With DFT (PBEsol), we obtain for a Pb substitutional on Au (PbAu) in fischesserite (Ag₃AuSe₂) (1 in 4) a substitutional energy of 0.74 eV. Calculations on VMnAl₂ (#216) with DFT (PBEsol) yield a ν_VRH of 0.342, a polycrystalline P-wave velocity of 7.058 km/s, a polycrystalline shear wave velocity of 3.457 km/s and a θD^el of 496.8 K. Calculations on a sheet of WSTe with HISS yield a calculated max. energy gap near EF of 1.829 eV and a calculated gap between the highest occupied and lowest unoccupied levels of 1.829 eV. With DFT (PBEsol), we obtain for LuScCu₂O₂Se₂ (#99) an atomic volume of 14.9 Å^3/atom. Calculations on a neutral Tl vacancy (VTl) in Cs₂TlCl₅ (#107) (32-atom cell, from the pure elements) with PET-OMat-S+D3(BJ) (machine-learned potential) yield a defect formation enthalpy ΔHf of 3.77 eV. Calculations on the (110) surface of Ti5S4 (I4/m) (13.2 Å film) with DFT (PBEsol) yield a density of states within about 0.2 eV of the Fermi energy of 0.643 states/eV per atom. With PET-OMAD-S (machine-learned potential), we obtain for HfNb₂B₄ (#71) a bulk modulus K of 233 GPa. With SevenNet-0 (machine-learned potential), we obtain for the (110) face of Co₈Si (#139) (15.6 Å film) a γ_surf of 2.21 J/m^2. With MACE-MPA-0 (machine-learned potential), we obtain for a Br substitutional on O (BrO) (6-fold site) in SrCu₂O₃ (#65) (1 in 18) a substitutional energy of 2.74 eV. Calculations on Lu₃Au₅ (#189) with hybrid DFT (HSE06) yield an atomic volume of 21.3 Å^3/atom. Calculations on the (100) face of Pt₈Ag (#139) (10.1 Å film) with DFT (PBEsol) yield a γ_surf of 2.23 J/m^2. Calculations on the (11-20) surface of RbCdInCl6 (P312) (13.3 Å film) with r2SCAN+SOC (remark: doubtful: it includes the strain energy of another functional's geometry) yield a γ_surf of 0.19 J/m^2. Calculations on the (010) face of Mo₃CoNi₂Si₃ (#44) (6.1 Å film) with hybrid DFT (HSE06) yield a vacuum work function of 4.76 eV. Calculations on the (010) face of Hf₂IrPd (#63) (9.6 Å film) with optB88-vdW yield a density of states within about 0.2 eV of the Fermi energy of 0.936 states/eV per atom. Calculations on a neutral Au vacancy (VAu) (4-fold site) in Ca₂Au₃InAl₄ (#115) (30-atom cell, from the pure elements) with optB88-vdW (remark: doubtful: it includes the strain energy of another functional's geometry) yield a defect formation enthalpy ΔHf of 1.68 eV. With r2SCAN+SOC, we obtain for the (110) surface of Ti2MoAu (P4/mmm) (6.8 Å film) a density of states within about 0.2 eV of the Fermi energy of 0.896 states/eV per atom. Calculations on a Ta substitutional on Zr (TaZr) (14-fold site) in Zr₃AlN (#63) (1 in 18) with r2SCAN+SOC (remark: doubtful: it includes the strain energy of another functional's geometry) yield a substitutional energy of 0.83 eV. With AM05, we obtain for a (110)-cut slab of Co₂Pt (about 7 Å thick ({100} on the underlying cubic axes)) a density of states within about 0.2 eV of the Fermi energy of 1.151 states/eV per atom, a near-EF spin polarization of -60.34 % and a maximum local spin moment of 1.882 μ_B. Calculations on Ti6TaMoCu4 (I4/mmm) with DFT (LDA) (remark: doubtful: it includes the strain energy of another functional's geometry) yield an excess enthalpy over a mechanical mixture of P4/mmm Ti₃MoCu₂ and P4/mmm Ti₃TaCu₂ of 21.38 meV per atom. With HSE12s, we obtain for the (100) face of Mo₂Rh₂Pt₅ (#12) (8.2 Å film) (remark: doubtful: it includes the strain energy of another functional's geometry) a γ_surf of 2.27 J/m^2. Calculations on Au₃Bi₅Sb (#157) with hybrid DFT (HSE06) yield a density of states within about 0.4 eV of the Fermi energy of 0.440 states/eV per atom. Calculations on TiNi₂Pd (#123) with MACE-MPA-0 (machine-learned potential) yield an atomic volume of 13.0 Å^3/atom. Calculations on Rb₂NaIrCl₆ (#164) with DFT (PBEsol) yield a direction-averaged hole mass mh (harmonic mean) of 2.832 m_e, a GH of 6.41 GPa, a Young's modulus (Voigt–Reuss–Hill average) of 15.89 GPa, an elastic stiffness coefficient c11 of 24.64 GPa and an elastic stiffness coefficient c12 of 7.10 GPa. Calculations on the (10-10) surface of Fr2ThI6 (P-3m1) (14.5 Å film) with GAM yield a calculated lowest direct bandgap of 2.413 eV. With r2SCAN+D4, we obtain for InAl₂As₃ (#9) a formation energy of -0.53 eV per atom. Calculations on the (001) face of CaPdIn₂ (#63) (15.5 Å film) with vdW-DF2 yield a density of states within about 0.2 eV of the Fermi energy of 0.548 states/eV per atom. With DFT (r2SCAN), we obtain for MnAu5Cu2 (Pbam) a unit-cell parameter a of 5.620 Å, a b lattice parameter of 11.26 Å and a cell parameter along the c axis of 4.003 Å. With DFT (r2SCAN), we obtain for brannerite-type zinc metavanadate an atomic volume of 11.0 Å^3/atom. Measurements on ZnV2O6 (C2) find a volume of 11.07 Å³/atom (diffraction). With HSE12s, we obtain for a La substitutional on Nd (LaNd) in NdBi₂O₄I (#123) (1 in 4) a net magnetic moment of the simulation cell (spin only) of 9 μ_B and a maximum local spin moment of 2.850 μ_B. Calculations on La₂Hf₂O₅Se₂ (#139) with DFT (PBEsol) yield a direction-averaged hole mass mh (harmonic mean) of 0.531 m_e, a GH of 53.83 GPa, a Young's modulus (Voigt–Reuss–Hill average) of 140.5 GPa, an elastic stiffness coefficient c11 of 226.5 GPa and an elastic stiffness coefficient c12 of 73.78 GPa. With WC, we obtain for InSn₃ (#194) an atomic volume of 26.9 Å^3/atom. With HSE12s, we obtain for the (001) face of Pd₆CuGa₅ (#10) (18.4 Å film) a vacuum work function of 4.73 eV.